monoclinic Sb$_2$O$_3$ (antimony(III) oxide) (No. 11), pressure: 4 GPa by r2SCAN+D3(BJ) => lattice parameter along the a axis 6.609 Å, lattice constant b 7.291 Å, lattice constant c 6.701 Å, D$_{calc}$ 6.262 g/cm³, avg. NN distance r$_{NN}$ 1.980 Å, smallest first-neighbour distance of antimony 1.964 Å [lab value: Sb2O3 (phase not stated) at ambient pressure: density = 5.5 g/cm³ (specific gravity, commercial pigment or extender grade)]
thiourea (CH$_4$N$_2$S) (No. 62), pressure: 8 GPa by HSE06+D3 => lattice parameter along the a axis 6.355 Å, lattice constant b 7.797 Å, lattice constant c 5.164 Å, D$_{calc}$ 1.976 g/cm³, avg. NN distance r$_{NN}$ 1.135 Å, smallest first-neighbour distance of carbon 1.320 Å [lab value: CH4N2S (Pnma): a = 7.657, b = 8.588, c = 5.485 Å (diffraction, on the paper's own axes)]
trigonal In$_4$Ga$_2$Se$_5$S (No. 156), +2.4% uniaxial deformation along [1-100] by HSE06+D3 => lattice parameter along the a axis 3.967 Å, lattice constant c 25.11 Å, D$_{calc}$ 5.046 g/cm³, avg. NN distance r$_{NN}$ 2.565 Å, smallest first-neighbour distance of sulfur 2.526 Å, first-shell S bond distance (max.) 2.539 Å
tetragonal Ga$_2$Se$_2$Te (No. 109) by HSE => lattice parameter along the a axis 7.349 Å, lattice constant c 10.89 Å, D$_{calc}$ 4.801 g/cm³, avg. NN distance r$_{NN}$ 2.456 Å, smallest first-neighbour distance of gallium 2.428 Å, first-shell Ga bond distance (max.) 2.566 Å [lab value: a = 7.261, c = 10.72 Å (diffraction)]
trigonal InAlAs$_2$ (No. 156), under biaxial strain of -3% in the (11-20) plane by HSE => lattice parameter along the a axis 4.084 Å, lattice constant c 6.633 Å, D$_{calc}$ 4.927 g/cm³, avg. NN distance r$_{NN}$ 2.463 Å, smallest first-neighbour distance of arsenic 2.415 Å, first-shell As bond distance (max.) 2.595 Å
Sn2S3Se (C2/m) by r2SCAN+D3(BJ) => lattice parameter along the a axis 16.14 Å, lattice constant b 3.704 Å, lattice constant c 12.43 Å, D$_{calc}$ 4.728 g/cm³, avg. NN distance r$_{NN}$ 2.581 Å, lattice parameter β (conventional cell) 128.7 degrees
orthorhombic In$_3$Al$_2$N$_4$As (No. 44), under biaxial strain of -0.8% in the (001) plane by r²SCAN => lattice parameter along the a axis 3.398 Å, lattice constant b 3.551 Å, lattice constant c 25.39 Å, D$_{calc}$ 5.739 g/cm³, avg. NN distance r$_{NN}$ 2.073 Å, smallest first-neighbour distance of indium 2.153 Å
trigonal Ti$_4$Al$_2$CN (No. 162), pressure: 20 GPa by r²SCAN => lattice parameter along the a axis 5.061 Å, lattice constant c 13.14 Å, D$_{calc}$ 4.639 g/cm³, avg. NN distance r$_{NN}$ 2.205 Å, smallest first-neighbour distance of aluminum 2.709 Å, first-shell Al bond distance (max.) 2.923 Å [lab value: Ti2AlC0.5N0.5 (alloy, hexagonal, P63/mmc) at ambient pressure: density = 4.2 g/cm³ (polycrystal, experimental density)]
triclinic C$_{16}$H$_{11}$IO (No. 1) by HSE06+D3 => lattice parameter along the a axis 4.096 Å, lattice constant b 6.484 Å, lattice constant c 12.80 Å, D$_{calc}$ 1.765 g/cm³, avg. NN distance r$_{NN}$ 1.180 Å
hexagonal Zr$_5$AlC$_2$ (No. 187) by r²SCAN => lattice parameter along the a axis 3.304 Å, lattice constant c 15.32 Å, D$_{calc}$ 5.814 g/cm³, avg. NN distance r$_{NN}$ 2.515 Å
orthorhombic GeH$_4$ (germanium tetrahydride) (No. 19) by r2SCAN+rVV10 (remark: doubtful: two programs disagree under rev-vdW-DF2) => lattice parameter along the a axis 4.446 Å, lattice constant b 7.065 Å, lattice constant c 7.884 Å [lab value: a = 4.539 Å (5 K, neutron powder diffraction, on the paper's own axes)]
tetragonal Pb$_4$MnSe$_2$Te$_3$ (No. 107), under biaxial strain of +1.2% in the (001) plane by HSE (remark: not the ground state) => lattice parameter along the a axis 4.505 Å, lattice constant c 31.24 Å, D$_{calc}$ 7.462 g/cm³, avg. NN distance r$_{NN}$ 2.969 Å, smallest first-neighbour distance of manganese 2.639 Å, first-shell Mn bond distance (max.) 3.193 Å
CoAuSn (I4/mmm), at 6 GPa by r²SCAN => lattice parameter along the a axis 3.994 Å, lattice constant c 12.32 Å, D$_{calc}$ 12.66 g/cm³, avg. NN distance r$_{NN}$ 2.631 Å, smallest first-neighbour distance of gold 2.625 Å, first-shell Au bond distance (max.) 2.825 Å
orthorhombic CuZnGa$_2$ (No. 63) by r²SCAN => lattice parameter along the a axis 3.821 Å, lattice constant b 8.622 Å, lattice constant c 7.433 Å, D$_{calc}$ 7.280 g/cm³, avg. NN distance r$_{NN}$ 2.483 Å
monoclinic Ti$_2$NbMoSe$_8$ (No. 8) by r2SCAN+rVV10 => lattice parameter along the a axis 26.40 Å, lattice constant b 3.419 Å, lattice constant c 5.985 Å, D$_{calc}$ 5.784 g/cm³, avg. NN distance r$_{NN}$ 2.557 Å, lattice parameter β (conventional cell) 103.1 degrees
LuMn2Sn2 (I4/mmm) by GGA-PBEsol (remark: not the ground state) => lattice parameter along the a axis 4.162 Å, lattice constant c 11.65 Å, D$_{calc}$ 8.598 g/cm³, avg. NN distance r$_{NN}$ 2.721 Å, smallest first-neighbour distance of tin 2.589 Å, first-shell Sn bond distance (max.) 2.742 Å
rhombohedral AsCl$_3$ (arsenic(III) chloride) (No. 148), pressure: 8 GPa by HSE06+D3 => lattice parameter along the a axis 5.900 Å, lattice constant c 16.98 Å, D$_{calc}$ 3.528 g/cm³, avg. NN distance r$_{NN}$ 2.211 Å, smallest first-neighbour distance of chlorine 2.211 Å, first-shell Cl bond distance (max.) 2.211 Å
Pt2Cu3Ga2 (R3m) by r²SCAN => lattice parameter along the a axis 2.785 Å, lattice constant c 43.29 Å, D$_{calc}$ 12.34 g/cm³, avg. NN distance r$_{NN}$ 2.594 Å, smallest first-neighbour distance of gallium 2.559 Å, first-shell Ga bond distance (max.) 2.785 Å
orthorhombic Rb$_2$Ag$_2$ZrSe$_4$ (No. 21) by HSE => lattice parameter along the a axis 6.306 Å, lattice constant b 14.12 Å, lattice constant c 6.284 Å, D$_{calc}$ 4.711 g/cm³, avg. NN distance r$_{NN}$ 2.819 Å, smallest first-neighbour distance of selenium 2.540 Å
monoclinic BiSb$_3$S$_2$Se$_2$Te$_2$ (No. 6), -3.6% uniaxial deformation along [100] by HSE06+D3 => lattice parameter along the a axis 6.805 Å, lattice constant b 4.104 Å, lattice constant c 10.52 Å, D$_{calc}$ 6.118 g/cm³, avg. NN distance r$_{NN}$ 2.763 Å, smallest first-neighbour distance of selenium 2.940 Å
orthorhombic BeZnSeTe (No. 25) by r²SCAN => lattice parameter along the a axis 3.977 Å, lattice constant b 4.005 Å, lattice constant c 5.685 Å, D$_{calc}$ 5.151 g/cm³, avg. NN distance r$_{NN}$ 2.385 Å, smallest first-neighbour distance of tellurium 2.441 Å
orthorhombic SrSnO$_3$ (strontium stannate) (No. 74) by HSE => lattice parameter along the a axis 5.718 Å, lattice constant b 8.050 Å, lattice constant c 5.756 Å, D$_{calc}$ 6.375 g/cm³, avg. NN distance r$_{NN}$ 2.144 Å, smallest first-neighbour distance of oxygen 2.054 Å [lab value: SrSnO3 (orthorhombic, Pnma): density = 6.56 g/cm³ (powder, X-ray density)]
tetragonal Fe$_6$Cu$_3$PdNi$_2$ (No. 123), under biaxial strain of -0.75% in the (001) plane by GGA-PBEsol => lattice parameter along the a axis 2.509 Å, lattice constant c 21.77 Å, D$_{calc}$ 9.082 g/cm³, avg. NN distance r$_{NN}$ 2.494 Å, smallest first-neighbour distance of nickel 2.479 Å, first-shell Ni bond distance (max.) 2.509 Å
hexagonal MoIr$_3$ (No. 194) by r²SCAN => lattice parameter along the a axis 5.512 Å, lattice constant c 4.395 Å, D$_{calc}$ 19.31 g/cm³, avg. NN distance r$_{NN}$ 2.713 Å, smallest first-neighbour distance of molybdenum 2.715 Å, first-shell Mo bond distance (max.) 2.756 Å [lab value: a = 5.487, c = 4.385 Å (polycrystal, X-ray powder diffraction)]